Computed values

Formula, Symmetry, System, Theory, Result, experiment
tetragonal AlGa₁₄Ag, #123, -, r²SCAN, formation energy per atom 0.1 eV per atom, -
cubic MoEuRa₂O₆, #225, -, r²SCAN, formation energy per atom -2.9 eV per atom, -
AlMo4S8, F-43m, -, r²SCAN, mean Bader charge on aluminum atoms 2.33 e; mean Bader charge on molybdenum atoms 1.28 e; mean Bader charge on sulfur atoms -0.93 e, -
monoclinic KTbP₂O₇·2H₂O, #14, -, r²SCAN, occupation n_3p per P atom 1.1; centre of gravity of the occupied P 3p states with respect to the top of the valence band -4.87 eV; occupation n_2p per O atom 5.0; centre of gravity of the occupied O 2p states with respect to the top of the valence band -2.72 eV, -
orthorhombic InZn₂AgSr, #44, -, r²SCAN, principal EFG component Vzz at the In site -6.08 ×10²¹ V/m²; quadrupole asymmetry parameter for indium 0.47; abs(CQ) for In 113 MHz; position of the highest-frequency peak in the indium NQR spectrum 18.6 MHz, -
triclinic Cs₂Mg(H₂P₂O₇)₂·2H₂O, #2, -, r²SCAN, energy offset between the first and second valence bands 0.01 eV, -
monoclinic InAu₆Zr₂, #12, -, r²SCAN, principal EFG component Vzz at the Zr site -4.03 ×10²¹ V/m²; quadrupole asymmetry parameter for zirconium 0.45; abs(CQ) for Zr 17.1 MHz; position of the highest-frequency peak in the zirconium NQR spectrum 4.95 MHz; principal EFG component Vzz at the In site -1.58 ×10²¹ V/m²; quadrupole asymmetry parameter for indium 0.69, -
MgNiIrSn, F-43m, 193Ir Mössbauer spectrum, r²SCAN, δ(Ir) relative to metallic Ir -0.16 mm/s; QS(Ir) 0.00 mm/s, -
C4H10BrNO, P21/c, -, r²SCAN+rVV10, mean atomic volume 9 Å^3/atom, "volume = 9.24 Å³/atom (173 K, diffraction)"
Pb2Se5, P1, -, r²SCAN+SOC, VB spin splitting 6 meV; linear spin-splitting coefficient for holes 0.19 eV Å; energy separation of the spin-split conduction bands 74 meV; coefficient α of the linear-in-k spin splitting in the conduction band 0.57 eV Å, -
orthorhombic SnAg₅Ba₆, #71, -, r²SCAN, Ba 5d projected DOS at the Fermi level (states/eV per Ba atom) 0.98; Ag 4d projected DOS at the Fermi level (states/eV per Ag atom) 0.029; Sn 5s projected DOS at the Fermi level (states/eV per Sn atom) 0.026; Sn 5p projected DOS at the Fermi level (states/eV per Sn atom) 0.48, -
rhombohedral Ti₄YLa₃O₁₄, #166, -, r²SCAN shifted to the HSE06 gap, direct optical absorption onset E_onset at 1 μm⁻¹ 4.49 eV; theoretical offset of the absorption onset above the band gap 0.02 eV; direct optical absorption onset E_onset at 10 μm⁻¹ 4.71 eV; optical absorption coefficient for vertical transitions at a wavelength of 589 nm 0.00 per μm; ideal solar cell efficiency for a 0.5 μm thick absorber with direct absorption only 0.0 %, -
Tl2InSe3, C2/c, -, r²SCAN+rVV10, average atomic basin volume of thallium from Bader analysis 27.0 Å3; average atomic basin volume of indium from Bader analysis 18.7 Å3; average atomic basin volume of selenium from Bader analysis 30.3 Å3, -
triclinic C₁₄H₁₅N₃O₅S₂, #1, -, r²SCAN+rVV10, average atomic basin volume of carbon from Bader analysis 10.6 Å3; average atomic basin volume of hydrogen from Bader analysis 5.3 Å3; average atomic basin volume of oxygen from Bader analysis 17.0 Å3; average atomic basin volume of nitrogen from Bader analysis 13.4 Å3; average atomic basin volume of sulfur from Bader analysis 15.4 Å3, -
cubic PdCa₆Sr₂, #225, -, r²SCAN, magnetic moment at the Sr site 0.09 μ_B; magnetic moment at the Pd site 0.04 μ_B, -
rhombohedral UTl₂KBr₆, #146, -, r²SCAN+U, E_above_hull 35 meV per atom; density 4.82 g/cm3, -
Ag6AuSn, Pmm2, -, r²SCAN, real part of the dielectric constant at a wavelength of 633 nm -19; imaginary part of the dielectric constant at a wavelength of 633 nm 12, -
orthorhombic RhNiFe₂, #65, -, r²SCAN, formation energy per atom -0.1 eV per atom, -
monoclinic Sr₆S₅, #12, -, r²SCAN+rVV10, Sr–S nearest-neighbor distance 3.00 Å, -
hexagonal AlFe₃Zr₂, #194, -, r²SCAN, occupation n_4d per Zr atom 3.2; occupied Zr 4d band center relative to the Fermi level -2.06 eV; occupation n_3d per Fe atom 6.8; occupied Fe 3d band center relative to the Fermi level -2.36 eV; occupation n_3p per Al atom 2.6; occupied Al 3p band center relative to the Fermi level -2.84 eV, -
tetragonal Al₃AuNi₂, #123, -, r²SCAN, imaginary part of the interband dielectric function at 3 eV 9.6; imaginary part of the interband dielectric function at 5 eV 8.2, -
monoclinic Al₄Zn₂Ag₅, #12, -, r²SCAN, small-sphere absorption in water over the 400–700 nm range 9.8 μm²/μm³; small-sphere absorption in water over the 700–1350 nm range 3.6 μm²/μm³, -
tetragonal Al₄Pd₃Mn, #123, -, r²SCAN, Mn 3d projected DOS at the Fermi level (states/eV per Mn atom) 0.67; Pd 4d projected DOS at the Fermi level (states/eV per Pd atom) 0.19; Al 3p projected DOS at the Fermi level (states/eV per Al atom) 0.26, -
tetragonal InNi₉Si₂, #123, -, r²SCAN, L* 86; color coordinate a* -2; CIE b* 7; C* 7, -